Compound & Space group & Case & experiment & Method & Remark & Result \\
\hline
LaTiTaO$_6$ & P$\bar{3}$1c & - & LaTiTaO6 (aeschynite, Pnma): static permittivity = 24.4 (ceramic, at microwave frequency) & r2SCAN+D3(BJ)-ATM & - & static dielectric constant 31.1 \\
Ba2Zn4AlGaCd2 & Amm2 & - & - & PET-MAD-S 1.6 (machine-learned potential) & - & shear modulus (Hill average) 17.56 GPa; Young's modulus (Hill average) 46.33 GPa; Poisson's ratio (Hill average) 0.319; longitudinal speed of sound in a polycrystal 3.313 km/s; transverse speed of sound in a polycrystal 1.707 km/s; elastic Debye temperature 198.3 K \\
Ir$_2$In$_3$ & P$\bar{3}$m1 & - & - & PET-OMat-S (machine-learned potential) & - & lowest optical phonon at the zone centre (negative if imaginary) 82.85 cm⁻¹ \\
VNi$_2$Ag & P4/mmm & - & - & GGA-PBEsol & without LO-TO splitting & highest zone-center phonon frequency 292 cm⁻¹ \\
Ag2GaAlSe4 & I-4 & - & - & r²SCAN & - & density 5.271 g/cm³; mean distance to the nearest neighbour 2.467 Å; lattice constant a 6.011 Å; lattice constant c 10.96 Å; mean distance from the Se site to its 2 nearest neighbours 2.410 Å \\
HfNbCN & P4/mmm & - & - & PET-OMAD-S (machine-learned potential) & - & formation energy -1.27 eV per atom \\
KRbNa$_2$ZrS$_3$Se & Cm & - & - & GGA-PBEsol & doubtful: the cells may differ in a second way, such as a distortion that only some of them made, so their differences needn't come from the stated change & mean electronic relative permittivity 3.056 \\
SrTiO$_3$ & R$\bar{3}$ & - & SrTiO3 (Pm-3m): refractive index = 2.409 (single crystal, at 589 nm, Verneuil boule); SrTiO3 (cubic perovskite, Pm-3m): electronic permittivity = 5.1 (single crystal, ellipsometry); SrTiO3 (phase not stated): size of the birefringence = 0.0024 (single crystal, fully 18O-substituted, approximate low-temperature maximum, under 1.40 kV/cm along [110], rotating analyzer) & SOGGA & - & lowest optical phonon at the zone centre (negative if imaginary) 135.2 cm⁻¹; mean electronic relative permittivity 4.725; long-wavelength refractive index (mean over directions) 2.174; birefringence (extraordinary less ordinary index) -0.211 \\
TiClBr$_3$ & Cc & - & - & rVV10 & - & formation energy -1.55 eV per atom \\
MnAu$_2$ & I4/mmm & - & - & RPA@PBEsol & doubtful: it includes the strain energy of another functional's geometry & formation energy -0.26 eV per atom \\
MgLaPtGe$_2$ & I$\bar{4}$m2 & - & - & GGA-PBEsol & - & lowest optical phonon at the zone centre (negative if imaginary) 71.88 cm⁻¹ \\
PdIn & Pm$\bar{3}$m & uniaxial [110] strain of +0.8% & - & DFT-LDA & without LO-TO splitting & highest zone-center phonon frequency 152 cm⁻¹ \\
Ag5BiF8 & C2/m & - & - & r²SCAN & - & calculated smallest direct gap 1.944 eV \\
Be$_3$ZnSe$_4$ & Amm2 & - & - & vdW-DF2 & - & formation energy -0.79 eV per atom \\
Pb$_4$HgTeSe$_4$ & I4/m & - & - & PET-OMAD-S (machine-learned potential) & - & formation energy -0.40 eV per atom \\
CuNiO$_2$ & C2/m & under biaxial strain of +1% in the (001) plane, other dimensions fixed & - & PET-OMat-S (machine-learned potential) & without LO-TO splitting & highest zone-center phonon frequency 524 cm⁻¹ \\
Mg$_2$Zn$_2$CdS$_5$ & Cm & - & - & PBEsol+D3(BJ) & - & mean electron effective mass 0.19 electron masses \\
FeB & P$\bar{6}$m2 & - & FeB (Pnma): volume = 8.23 Å³/atom (300 K, diffraction) & PET-OMAD-S (machine-learned potential) & - & volume 7.9 Å³ per atom \\
HfTiCu4Al2 & P-6m2 & - & - & PET-OMat-S (machine-learned potential) & - & volume 14.7 Å³ per atom \\
MgCdGa4O8 & F-43m & on the lattice of MgCdIn4O8 & - & HISS & - & calculated band gap 3.62 eV \\
α-SnS & Pnma & at 4.5 GPa & SnS (alpha-SnS, orthorhombic Pnma) at ambient pressure: band gap = 1.05 eV & DFT-LDA & - & calculated band gap 0.47 eV \\
KAgSO4 & I-4 & - & - & MACE-MPA-0 (machine-learned potential) & - & volume 20.0 Å³ per atom \\
Mg$_3$ScGaO$_6$ & R3m & - & - & SOGGA & - & calculated smallest direct gap 2.723 eV \\
MoWReS5Te & Cm & - & - & HSE06+D3(BJ) & - & calculated band gap 0.00 eV \\
Al$_4$N$_3$P & P3m1 & - & - & r²SCAN & - & formation energy -1.14 eV per atom \\
wurtzite ZnSe & P6$_3$mc & +1% uniaxial deformation along [11$\bar{2}$0], cell otherwise fixed & - & GGA-PBEsol & - & lowest optical phonon at the zone centre (negative if imaginary) 55.71 cm⁻¹ \\
Na2GeMoN4 & I-4 & - & - & GGA-PBEsol & - & mean electron effective mass 0.68 electron masses \\
YGe$_2$TaO$_8$ & I$\bar{4}$m2 & at the lattice parameters of ScGe$_2$TaO$_8$ & - & HSE06+BSE & - & binding energy of the lowest direct exciton 0.750 eV; energy of the lowest bright exciton 4.964 eV; refractive index at 589 nm with excitons 2.124 \\
Hf$_2$TaWSi$_2$ & P$\bar{4}$m2 & - & - & r2SCAN+SOC & - & density of states within about 0.4 eV of the Fermi level 0.358 states/eV per atom \\
MgInAlTe$_4$ & I$\bar{4}$ & uniaxial [100] strain of +2% & - & r²SCAN & - & volume 34.5 Å³ per atom \\
Cr3Si-type Ti$_3$Pt & - & biaxial ε$_∥$ = +1%, (111) plane & unstrained Ti3Pt (Pm-3n): volume = 15.91 Å³/atom (diffraction) & HSEsol+SOC & - & volume 15.4 Å³ per atom \\
RaMg$_2$SeS$_2$ & Immm & - & - & PET-MAD-S 1.6 (machine-learned potential) & - & highest zone-centre vibration of the computed cell 319.2 cm⁻¹; energy of mixing from RaMg2S3 and RaMg2Se3 in the Immm structure 1.187 meV/atom \\